Crystal & Space group & Case & Theory & Remark & Result & measured \\
\hline
tetragonal HfPd$_{2}$In & P4/mmm, no. 123 & ε_[100] = +1.5%, uniaxial & r2SCAN & - & density of states within about 0.2 eV of the Fermi energy 0.462 states/eV per atom; ⟨v$_{F}$⟩ 4.404 10⁵ m/s; strain energy 1.204 meV per atom; applied uniaxial stress (σ > 0 for tension) 1.331 GPa & - \\
rhombohedral Na$_{2}$Hg$_{2}$CaBi$_{2}$ & R-3m, no. 166 & - & HISS & - & density of states within about 0.2 eV of the Fermi energy 0.283 states/eV per atom & - \\
trigonal HgSiSe & P3m1, no. 156 & - & LDA & - & density of states within about 0.2 eV of the Fermi energy 0.290 states/eV per atom; ⟨v$_{F}$⟩ 8.154 10⁵ m/s & - \\
monoclinic MoMn$_{3}$B$_{4}$ & Pm, no. 6 & - & PBEsol & - & density of states within about 0.2 eV of the Fermi energy 0.606 states/eV per atom; spin polarisation in the vicinity of the Fermi level 23.59 %; highest spin moment of any atom 1.991 μB & - \\
monoclinic TlSiTe$_{3}$ & C2/m, no. 12 & - & r²SCAN+D3(BJ) & - & density of states within about 0.2 eV of the Fermi energy 0.290 states/eV per atom & - \\
rhombohedral Sc$_{3}$Zr$_{2}$N$_{4}$ & R-3m, no. 166 & - & PBEsol & - & density of states within about 0.2 eV of the Fermi energy 0.325 states/eV per atom & - \\
UFe2Si2 & I4/mmm & +2.25% biaxial strain in the (001) plane & PBEsol+SOC & - & density of states within about 0.2 eV of the Fermi energy 1.114 states/eV per atom; highest spin moment of any atom 0.432 μB; largest orbital moment magnitude on any atom 0.545 μB & - \\
ZrPdHg2 & P4/mmm & - & LDA & - & density of states within about 0.2 eV of the Fermi energy 0.924 states/eV per atom & - \\
tetragonal CaLaSe$_{2}$ & P4/mmm, no. 123 & - & LDA & - & density of states within about 0.2 eV of the Fermi energy 0.293 states/eV per atom; ⟨v$_{F}$⟩ 8.292 10⁵ m/s; polycrystalline shear modulus in the Voigt-Reuss-Hill approximation 39.98 GPa; E$_{VRH}$ 100.9 GPa; C11 121.6 GPa; C12 71.93 GPa & - \\
hexagonal Ta$_{4}$ZnPbC$_{2}$ & P-6m2, no. 187 & - & vdW-DF & - & density of states within about 0.2 eV of the Fermi energy 0.487 states/eV per atom & - \\
trigonal Ni$_{2}$Ag$_{2}$In$_{5}$Bi & P3m1, no. 156 & - & optB88-vdW & - & density of states within about 0.2 eV of the Fermi energy 0.483 states/eV per atom & - \\
trigonal IrAg$_{2}$CuAl$_{4}$ & P3m1, no. 156 & +1.5% biaxial strain parallel to (0001) & BEEF-vdW & - & density of states within about 0.2 eV of the Fermi energy 0.251 states/eV per atom; strain energy 5.011 meV per atom; ⟨σ$_{∥}$⟩ (tension positive) 3.252 GPa & - \\
orthorhombic VIrRhCo & Pmmm, no. 47 & at 4 GPa & WC & - & density of states within about 0.2 eV of the Fermi energy 0.614 states/eV per atom; ⟨v$_{F}$⟩ 4.133 10⁵ m/s & - \\
B2 TiAu & - & at 2.5 GPa & AM05 & - & density of states within about 0.2 eV of the Fermi energy 1.706 states/eV per atom; ⟨v$_{F}$⟩ 2.662 10⁵ m/s; highest spin moment of any atom 0.000 μB & TiAu (orthorhombic Pmma) at ambient pressure: ordered moment = 0.15 μB (for Ti, neutron diffraction) \\
YPd & Cmcm & - & HSE06 & - & density of states within about 0.2 eV of the Fermi energy 0.546 states/eV per atom; ⟨v$_{F}$⟩ 5.572 10⁵ m/s; polycrystalline shear modulus in the Voigt-Reuss-Hill approximation 28.01 GPa; E$_{VRH}$ 75.70 GPa; VRH Poisson's ratio 0.351; speed of sound (longitudinal, polycrystalline) 4.114 km/s & - \\
cubic TiTaW$_{4}$ & F-43m, no. 216 & - & r2SCAN & - & density of states within about 0.2 eV of the Fermi energy 0.473 states/eV per atom & - \\
trigonal Ga$_{2}$SSe$_{2}$ & P-3m1, no. 164 & at the lattice parameters of Sb$_{2}$SSe$_{2}$ & rev-vdW-DF2 & - & density of states within about 0.2 eV of the Fermi energy 0.352 states/eV per atom; C11 11.70 GPa; C12 51.41 GPa; C13 -2.91 GPa; C33 -2.44 GPa; C44 4.63 GPa & - \\
RhAgF6 & R-3 & - & r2SCAN & - & density of states within about 0.2 eV of the Fermi energy 0.507 states/eV per atom; spin polarisation in the vicinity of the Fermi level -99.74 %; highest spin moment of any atom 0.833 μB & - \\
orthorhombic CaEuFe$_{4}$Si$_{4}$ & Cmmm, no. 65 & -3% biaxial strain parallel to (010) & PBEsol+SOC & doubtful: the average over energy may be far from the value at the Fermi level itself, and can even change the other way & density of states within about 0.2 eV of the Fermi energy 1.307 states/eV per atom & - \\
monoclinic ZrCo$_{3}$Ge$_{2}$Si$_{2}$ & Pm, no. 6 & - & LDA & - & density of states within about 0.2 eV of the Fermi energy 0.682 states/eV per atom & - \\
LaIr2Zn2 & I4/mmm & - & SCAN & - & density of states within about 0.2 eV of the Fermi energy 0.436 states/eV per atom & - \\
orthorhombic YPtAlGe & Cmcm, no. 63 & -4.5% biaxial strain parallel to (001) & r2SCAN & - & density of states within about 0.2 eV of the Fermi energy 0.402 states/eV per atom & - \\
monoclinic Ca$_{2}$IrAlO$_{6}$ & C2/m, no. 12 & - & r2SCAN & - & density of states within about 0.2 eV of the Fermi energy 0.312 states/eV per atom; spin polarisation in the vicinity of the Fermi level -92.78 %; highest spin moment of any atom 1.083 μB & - \\
monoclinic IrSnTe$_{4}$ & P2/m, no. 10 & - & r2SCAN & - & density of states within about 0.2 eV of the Fermi energy 0.345 states/eV per atom & - \\
BiI & F-43m & - & rev-vdW-DF2 & - & density of states within about 0.2 eV of the Fermi energy 1.211 states/eV per atom; ⟨v$_{F}$⟩ 3.505 10⁵ m/s; relative energy vs. the C2/m polymorph 889.9 meV per atom & - \\
tetragonal In$_{6}$GaBi & P4/mmm, no. 123 & -3% biaxial strain parallel to (100) & optPBE-vdW & - & density of states within about 0.2 eV of the Fermi energy 0.476 states/eV per atom & - \\
body-centered cubic vanadium & - & -1% biaxial strain parallel to (111) & HSE06 & - & density of states within about 0.2 eV of the Fermi energy 1.308 states/eV per atom; ⟨v$_{F}$⟩ 5.215 10⁵ m/s; strain energy -1.341 meV per atom; ⟨σ$_{∥}$⟩ (tension positive) 0.392 GPa & - \\
Eu3HgSTe3 & R3m & - & LDA+U & - & density of states within about 0.2 eV of the Fermi energy 0.106 states/eV per atom; spin polarisation in the vicinity of the Fermi level 83.58 %; highest spin moment of any atom 6.747 μB & - \\
hcp ruthenium & P6$_{3}$/mmc, no. 194 & ε_[11-20] = -1.5%, uniaxial & WC & - & density of states within about 0.2 eV of the Fermi energy 0.807 states/eV per atom; ⟨v$_{F}$⟩ 6.525 10⁵ m/s; strain energy 5.360 meV per atom; applied uniaxial stress (σ > 0 for tension) -8.559 GPa & - \\
hexagonal CuIn$_{6}$Sb$_{2}$ & P-62m, no. 189 & - & SG4 & doubtful & density of states within about 0.2 eV of the Fermi energy 0.430 states/eV per atom & - \\
rhombohedral BaMgAgGa & R3m, no. 160 & at 6 GPa & r²SCAN+D3(BJ) & - & density of states within about 0.2 eV of the Fermi energy 0.535 states/eV per atom; ⟨v$_{F}$⟩ 3.685 10⁵ m/s & - \\
trigonal Mo$_{3}$S$_{5}$Te & P3m1, no. 156 & - & HSE06 & - & density of states within about 0.2 eV of the Fermi energy 0.208 states/eV per atom & - \\